Compound	Symmetry	System	Functional	Remark	Average volume per atom [Å³ per atom]	experiment
La4GeP2Se	Imma, orthorhombic	-	DFT (PBEsol)	-	27	-
Ni5SnAs2	Immm, orthorhombic	-	MACE-MPA-0 (machine-learned potential)	-	14	-
Y4Si5Ge3	C2, monoclinic	-	SevenNet-l3i5 (machine-learned potential)	-	21	-
hematite (Fe2O3)	-	P = 2.5 GPa	r2SCAN meta-GGA	doubtful: the run may have ended in a false, metastable or unconverged electronic or spin state	9	Fe2O3 (R-3c) at ambient pressure: volume 10.09 Å³/atom (diffraction)
CaLa2CoBi	Imma, orthorhombic	+1% isotropic strain within the (001) plane	DFT (PBEsol)	-	29	-
MoWIr4Al2	P4/mmm, tetragonal	-	PET-OMat-S (machine-learned potential)	-	14	-
Cu4Ge2TeSSe4	Cm, monoclinic	-3% isotropic strain within the (010) plane	r2SCAN meta-GGA	-	21	-
VPdCoNi	Pmmm, orthorhombic	-	DFT (PBEsol)	-	12	-
Pd7Ge	Fm-3m, cubic	+1.2% isotropic strain within the (001) plane	PET-OMat-S (machine-learned potential)	-	15	-
Rh8Cu	I4/mmm, tetragonal	-	HSE06 hybrid DFT	-	13	-
Sr3As2	R-3c, rhombohedral	-	PET-OMat-S (machine-learned potential)	-	38	-
Mg2HfBiO6	R3, rhombohedral	-	r2SCAN meta-GGA	-	12	-